Simulation summary

When tetragonal uranium copper silicide (UCu₂Si₂) (I4/mmm) is calculated with MACE-MPA-0 (machine-learned potential), the volume is 15.8 Å³/atom. In the lab, UCu2Si2 (I4/mmm) shows a volume of 15.75 Å³/atom (diffraction).
We ran PBEsol on V_Au⁰ (site 1 of 3) in monoclinic Au-Al compound Au₈Al (C2/m) (27-atom supercell) and found that its mean outward shift of the defect site's first shell of neighbours is -0.059 Å and its largest shift of a host atom is 0.173 Å.
We ran HISS on tetragonal Sr-Zr-Pd compound SrZrPd₂(110) surface (P4/mmm) (4.8-Å-thick slab) and found that its calculated band gap is 0.00 eV.
When Pb substituting for In in AgZn2InTe4 (I-42m) (1 in 4) is calculated with HSE06, the calculated gap between filled and empty levels is 0.000 eV.
When the (11-20) surface of Li2TeF6 (P-31m) (10.1 Å film) is calculated with HSE06, the electron affinity is 2.53 eV.
We ran HSE06 on orthorhombic niobium tungsten titanium oxide (Nb₂WTiO₈) (Cmmm) (remark: doubtful: it includes the strain energy of another functional's geometry) and found that its energy of formation is -2.52 eV/atom.
We ran optB88-vdW on Pt_Be in B3 beryllium selenide (site fraction 1/27) and found that its net spin moment of the cell is 1.956 μB and its largest spin moment on one atom is 0.760 μB.
We ran PBEsol on orthorhombic ordered In₂BiSe₀.₂₅S₀.₇₅ (C222) and found that its energy of formation is -0.21 eV/atom.
We ran PBEsol on V_Ga⁰ (next to 2 Ga and 8 Nb) in triclinic Nb-Ga-Sn compound Nb₁₀Ga₃Sn₃ (P1) (32-atom supercell) and found that its density of states within about 0.4 eV of the Fermi level is 0.682 states/eV per atom.
When a neutral Y-on-Ga antisite in Y2Ir3Ga (R-3m) (48-atom cell) is calculated with OFR2, the density of states within about 0.4 eV of the Fermi level is 0.605 states/eV per atom.
We ran r2SCAN on the (11-20) surface of CsPrS2 (R-3m) (4.2 Å film) and found that its surface energy is 0.37 J/m2.
When tetragonal Co-Ag-Cu compound Co₂AgCu(100) surface (I4/mmm) (8.9-Å-thick slab) is calculated with HISS, the work function is 4.07 eV.
When orthorhombic Y₂CoNi₃Si₂Ge₂ (I2₁2₁2₁) is calculated with r2SCAN, the net moment is 0.11 μB/atom.
When Ta4CuGa (I422) is calculated with r2SCAN-L, the density of states within about 0.4 eV of the Fermi level is 0.702 states/eV per atom.
When hexagonal Ni-Cu compound NiCu (P6₃/mmc) is calculated with PBEsol, the density of states within about 0.2 eV of the Fermi level is 0.917 states/eV per atom and the mean Fermi velocity is 3.129 10⁵ m/s.
When monoclinic Cu₂GeSeS₂ (Cc) is calculated with HSE12s, the calculated band gap is 1.28 eV.
When In_Si in trigonal calcium platinum silicide (Ca₂Pt₆Si₃) (P31m) (site fraction 1/9) is calculated with BEEF-vdW, the substitution energy is 1.33 eV.
We ran r2SCAN on tetragonal titanium aluminum nitride (TiAlN₂) (I4̄2d) and found that its lattice constant a is 4.517 Å and its lattice constant c is 8.857 Å.
When a neutral W-on-Hf antisite in Hf2WIrO8 (Cmmm) (24-atom cell, from the pure elements) is calculated with r2SCAN, the defect formation energy is 5.56 eV.
We ran rev-vdW-DF2 on the (11-20) surface of NbAu2 (P6/mmm) (11.6 Å film) (remark: doubtful: it includes the strain energy of another functional's geometry) and found that its surface energy is 2.13 J/m2.
We ran HSE06 on β-molybdenum monoboride(100) surface (Cmcm) (9.4-Å-thick slab) and found that its calculated band gap is 0.00 eV. Measurements on bulk MoB (β, Cmcm) find a band gap of 0 eV (metallic, no gap).
We ran LDA on orthorhombic Ti₂N₂O(010) surface (Cmc2₁) (6.0-Å-thick slab) and found that its ionization energy is 5.19 eV.
We ran PBEsol on a neutral Ga vacancy (site 3 of 3) in Ga3AlN3P (Pm) (32-atom cell) (remark: doubtful: the moment doesn't fit the electron count, so bands are partly filled on this k-mesh) and found that its net spin moment of the cell is 0.778 μB and its largest spin moment on one atom is 0.211 μB.
When Re_Mg in chalcopyrite magnesium silicon phosphide (I4̄2d) (site fraction 1/16) is calculated with PBEsol, the calculated widest gap near the Fermi level is 0.396 eV and the calculated gap between filled and empty levels is 0.000 eV. In the lab, undoped MgSiP2 (chalcopyrite, I-42d) shows a band gap of 2.03 eV (298 K, pseudodirect, E perpendicular to c, photoconductivity).
When SiO2 (P6222) is calculated with HSE06, the calculated band gap is 7.52 eV. Measurements on SiO2 (α-quartz, P3121) find a band gap of 8.9 eV.
When monoclinic LuTaO₄ (lutetium tantalate) (C2/m) is calculated with PBEsol, the energy of formation is -3.23 eV/atom.
When orthorhombic In₂AlNP₂(010) surface (Imm2) (3.9-Å-thick slab) is calculated with HLE16, the electron affinity is 4.49 eV.
We ran HSE06 on Arᵢ⁰ in trigonal francium lithium aluminum fluoride (Fr₂LiAlF₆) (P3̄m1) (30-atom supercell) and found that its largest shift of a host atom is 0.800 Å.
When H_O (site 3 of 4) in β-strontium orthosilicate (P2₁/c) (site fraction 1/16) is calculated with r2SCAN, the substitution energy is 6.77 eV.
We ran r2SCAN+rVV10 on hexagonal Mo-Co compound MoCo₅(101̄0) surface (P6̄2m) (11.3-Å-thick slab) (remark: doubtful) and found that its surface energy is 3.00 J/m2.
When a (110) film of RuCo2Al (about 8 Å thick) is calculated with PBEsol, the calculated band gap is 0.00 eV.
When monoclinic ordered Mg₀.₁₂₅Hg₀.₁₂₅Zn₀.₇₅S₀.₅Te₀.₅ (Pm) is calculated with PBEsol, the mean distance from Mg to its 4 nearest neighbours is 2.696 Å and the mean distance from Hg to its 4 nearest neighbours is 2.755 Å.